Simulation summary

MACE-MPA-0 (machine-learned potential) gives Cd₃CS (Pmmm) (remark: doubtful: it relaxed to a cell whose proportions differ from the given one's by over 8%; without LO-TO splitting) a highest-frequency Γ mode without LO–TO splitting of 569 cm^-1.
Experimentally, SrO (Fm-3m) at ambient pressure has a volume of 17.19 Å³/atom (298 K, diffraction). GGA-PBE predicts that rock-salt SrO (Fm3̄m) (at 6 GPa) has an average volume per atom of 16.5 Å³ per atom.
HSE gives Mn₂HfSnO₆ (R3) a calculated E_gap of 3.32 eV.
rev-vdW-DF2 predicts that SnBrI (P3m1) has a bulk modulus B of 15 GPa.
vdW-DF2 gives HfPtSe₄ (P2/m) a bulk modulus B of 34 GPa.
MACE-MPA-0 (machine-learned potential) predicts that L12 PdFe₃ (Pm3̄m) has a bulk modulus B of 139 GPa.
GGA-PBEsol predicts that SnSi₂O₆ (C2/c) (-1% biaxial strain parallel to (100)) has a strain energy per atom of 1.908 meV/atom and an average in-plane stress (tensile positive) of -2.189 GPa.
mBJ predicts that SnGeO4 (Pmn21) (-2% uniaxial strain along [100]) has a hole conductivity effective mass (directional harmonic mean) of 1.839 mₑ.
GGA-PBE predicts that Pb₃Si (P3m1) has an average volume per atom of 36.9 Å³ per atom.
LDA predicts that ZnSiSb2 (P3m1) (+2.4% uniaxial strain along [0001]) has an average volume per atom of 27.4 Å³ per atom.
GGA-PBEsol gives TiSiN₂O (Cc) an average volume per atom of 14.2 Å³ per atom.
In the lab, MnTiO3 (R-3) shows a volume of 10.89 Å³/atom (diffraction). r²SCAN gives MnTiO3 (R3c) an average volume per atom of 10.7 Å³ per atom.
PET-OMat-S (machine-learned potential) gives MnCo₃ (C2/m) a heat of formation of 0.06 eV per atom.
r2SCAN+rVV10 gives Pt₂SSe₃ (Pm) a DOS near E_F (about ±0.4 eV) of 0.184 states/eV per atom.
GGA-PBE predicts that Ru₄GeSi₃ (R3) has a unit-cell parameter a of 6.724 Å, a unit-cell parameter c of 8.348 Å, a D_calc of 8.551 g cm⁻³, a mean nearest-neighbour (NN) spacing of 2.411 Å, a minimum first-shell distance around Si of 2.402 Å and a d_max from Si to its first coordination shell of 3.003 Å.
GGA-PBEsol predicts that InGaGe (P6₃/mmc) has a D_calc of 6.391 g cm⁻³, a mean nearest-neighbour (NN) spacing of 2.747 Å, a unit-cell parameter a of 4.333 Å, a unit-cell parameter c of 8.219 Å and an average distance from the Ga site to its 3 nearest neighbors of 2.502 Å.
LAK predicts that Ti2NTe (Pmm2) (on the lattice of Hf2NTe) has a DOS near E_F (about ±0.2 eV) of 0.469 states/eV per atom, a DOS spin polarization near E_F of -3.61 % and a largest on-site spin moment of 0.748 μ_B.
GGA-PBEsol gives MoNiCuAl (Pmmm) (-1% biaxial strain in the (001) plane) an average volume per atom of 12.7 Å³ per atom.
GGA-PBE gives SiC (P3m1) (at 4.5 GPa) a volumetric change of -2.006 %.
SevenNet-l3i5 (machine-learned potential) predicts that CoNiCuAl (I-4m2) has an average volume per atom of 11.6 Å³ per atom.
PBE+D3 gives Ga₃AlN₄ (Pm) (-1% biaxial strain parallel to (001)) an electron effective mass of 0.21 mₑ.
GGA-PBE predicts that ZrSSe (Imma) (on the lattice of SnSSe) has a mean nearest-neighbour (NN) spacing of 2.631 Å and an average distance from the Zr site to its 6 nearest neighbors of 2.654 Å.
rVV10 predicts that WTa₃Se₅Te₃ (P3m1) has a heat of formation of -0.45 eV per atom.
GGA-PBE predicts that Cd₂BiPTe₆ (P31m) has a DOS near E_F (about ±0.2 eV) of 0.522 states/eV per atom.